First-principles data

formula; space group; system; experiment; method; remark; result
Al2 Ga6 Ti3 Zn1; P4/mmm, tetragonal; -; -; DFT-r2SCAN; -; volume 15.1 Å³ per atom
RbBa7Sc4Nb4O24; P-4m2; -; -; DFT-r2SCAN; -; "shear modulus 95 GPa; Young's modulus 237 GPa"
Nd6 O7 Se2; P2/m, monoclinic; (101) facet; -; DFT-r2SCAN; -; surface energy 0.66 J/m²
Sn2Si5O12; I-42m; -; -; DFT-r2SCAN; -; "density 2.64 g/cm³; energy above competing phases 132 meV/atom; cohesive energy 5.91 eV/atom"
Cd1 Hf2 O6 Sr1; P4₂/nmc, tetragonal; -; -; DFT-r2SCAN; -; "density 8.32 g/cm³; energy above competing phases 1 meV/atom; cohesive energy 6.48 eV/atom"
Hg3 N4 Ti6; P6₃/mmc, hexagonal; (0001) facet; -; DFT-r2SCAN; -; surface energy 0.80 J/m²
I1 In1 Sn2 Te2; Cmcm, orthorhombic; -; -; r2SCAN+rVV10; -; volume 33.0 Å³ per atom
Cu1 H4 Mg1 O4; P-1, triclinic; -; -; r2SCAN+U+rVV10; -; bulk modulus 37 GPa
Ge13 Li3 Mg22 Ti1; R3, rhombohedral; -; -; DFT-r2SCAN; -; "density 3.12 g/cm³; energy above competing phases 27 meV/atom; cohesive energy 2.85 eV/atom; states at Fermi level 0.25 per eV per atom"
Mg6 O8 Ti1; C2/m, monoclinic; (20-1) facet; -; DFT-r2SCAN; may be polar; surface energy 2.42 J/m²
Hf3GeSi5; Cmcm; -; -; DFT-r2SCAN; -; "lowest plasma frequency of any direction 2.44 eV; highest plasma frequency of any direction 4.16 eV; plasma frequency along a 3.64 eV; plasma frequency along b 2.44 eV; plasma frequency along c 4.16 eV; root-mean-square Fermi velocity 5.94 10⁵ m/s"
Cs1 Ga1 Po2; I4/mcm, tetragonal; -; -; DFT-r2SCAN; -; "density 6.35 g/cm³; energy above competing phases 31 meV/atom; cohesive energy 2.64 eV/atom"
Ba7 Bi3 Na1 Se3; R3, rhombohedral; -; -; DFT-r2SCAN; -; formation energy -1.59 eV per atom
Cr3 O12 Tl2; R-3, rhombohedral; -; -; r2SCAN+U; -; computed band gap 2.21 eV
C2 Si2 Zr3; P-3m1, trigonal; -; -; DFT-PBEsol; -; formation energy -0.68 eV per atom
Mn4AlSn2Sb2; P2/m; -; -; DFT-r2SCAN; -; "density 6.55 g/cm³; energy above competing phases 130 meV/atom; cohesive energy 3.18 eV/atom; states at Fermi level 0.45 per eV per atom"
PdW2N3; P-6m2; -; -; DFT-PBEsol; -; computed band gap 0.00 eV
Ir2 S1 Sb2 Te1; P2₁, monoclinic; -; -; r2SCAN+rVV10; -; volume 20.4 Å³ per atom
Al20 Mo9 Zn7; Fmmm, orthorhombic; -; -; OFR2; -; formation energy -0.29 eV per atom
Lu1 Ru4 Sc2 W1; R-3m, rhombohedral; (01-15) facet; -; DFT-r2SCAN; -; surface energy 2.35 J/m²
Ca2Al2SiO7; P21; -; -; PBEsol ΔSCF, scaled to measurement; -; estimated energy of Ce³⁺'s lowest 4f-5d absorption 3.37 eV
lithium niobite (LiNbO₂); -; -; volume = 9.66 Å³/atom (diffraction); DFT-r2SCAN; -; volume 9.7 Å³ per atom
Fe1 Ga1 Ni2; P4/mmm, tetragonal; -; -; DFT-r2SCAN; -; volume 11.7 Å³ per atom
Hf4ZnBi2; I4/mmm; -; -; r2SCAN+rVV10; -; "density 11.87 g/cm³; energy above competing phases 87 meV/atom; cohesive energy 4.98 eV/atom; states at Fermi level 0.62 per eV per atom"